First-principles data

- HfVSe2Te2 in Cm, monoclinic: rVV10 magnetic moment 0.21 μB per atom
- Pb2Hg2SSe3 in P3m1: r²SCAN computed band gap 0.58 eV
- B27 TiSi, shear strain of +4.5% between the [010] and [001] directions: rMS-RPBEl density of states within about 0.2 eV of the Fermi level 0.297 states/eV per atom, energy relative to the unstrained cell 8.985 meV/atom, shear stress 4.264 GPa
- Ca7In3O2 in Cmmm, orthorhombic: r²SCAN formation energy -1.42 eV per atom
- MgBe3Se4 in P-43m, +3% biaxial strain in the (001) plane: GGA-PBEsol volume 19.6 Å³ per atom
- Hg6S2SeTe3 in C2/m, monoclinic: WC computed band gap 0.00 eV
- Nb4Mn4Ni4Tl3Ga in P-43m, cubic, in the Nb4Mn4Ni4Al3Ga lattice: r²SCAN bulk modulus 288 GPa
- Pd2AuTl in Fm-3m, cubic: r²SCAN computed band gap 0.00 eV
- Fe3PtPdNi7 in Pmmm, orthorhombic: r²SCAN density of states within about 0.4 eV of the Fermi level 0.689 states/eV per atom, spin polarisation near the Fermi level -55.44 %, largest spin moment on one atom 3.292 μB
- BaAl2HfO6 in R32, rhombohedral: HSE density 7.198 g/cm³, mean distance to the nearest neighbour 1.989 Å, lattice constant a 5.329 Å, lattice constant c 13.11 Å, mean distance from the Hf site to its 3 nearest neighbours 2.050 Å
- CdGa4Sb4Se in R3m, +1.6% biaxial strain in the (0001) plane: r²SCAN energy relative to the unstrained cell 4.973 meV/atom, mean in-plane stress, positive in tension 1.771 GPa
- C4H4N6S5 in P21/c, monoclinic: HSE06+D3 electron effective mass 2.54 electron masses
- K2Ni2O3 in P43212, tetragonal: PBE+U largest spin moment on one atom 1.730 μB
- HBr phase III in Cmc21, orthorhombic, -1.2% (001) biaxial strain: r2SCAN+D3(BJ) (remark: doubtful) volume 21.6 Å³ per atom; vs measured: unstrained HBr (Cmc21): volume = 23.36 Å³/atom (diffraction)
- LiTiIrSn in F-43m, cubic: PET-OMat-S (machine-learned potential) volume 15.7 Å³ per atom
- GdVO4 in I41/amd, tetragonal, +0.75% (100) biaxial strain: PET-OMat-S (machine-learned potential) energy relative to the unstrained cell 1.373 meV/atom, mean in-plane stress, positive in tension 2.033 GPa
- Ir2Cu3Al3 in P3m1, trigonal, +1.5% (0001) biaxial strain: GGA-PBEsol density of states within about 0.2 eV of the Fermi level 0.311 states/eV per atom, energy relative to the unstrained cell 6.134 meV/atom
- MoCuAl2 in P4/mmm, tetragonal, +1.2% (100) biaxial strain: GGA-PBEsol density of states within about 0.2 eV of the Fermi level 0.670 states/eV per atom, mean Fermi velocity 3.193 10⁵ m/s, energy relative to the unstrained cell 2.244 meV/atom, mean in-plane stress, positive in tension 2.074 GPa
- chalcopyrite AgGaS2 in I-42d, -0.8% biaxial strain in the (100) plane: evGW0@r2SCAN computed band gap 2.43 eV; vs measured: unstrained AgGaS2 (I-42d): band gap = 2.73 eV (direct)
- ZrRuSi in Pnma: r²SCAN density of states within about 0.4 eV of the Fermi level 0.434 states/eV per atom
- BeHgZn2Te2Se2 in P1, triclinic: HSE volume 25.6 Å³ per atom
- Sr3Ga2O6 in R-3c: GGA-PBEsol (remark: doubtful) hole mass (harmonic mean over directions) 3.467 m_e
- RuIr2Si2 in P-3m1: GGA-PBEsol bulk modulus 256 GPa
- RbYIn2Cl6 in R3: vdW-DF-cx hole mass (harmonic mean over directions) 2.286 m_e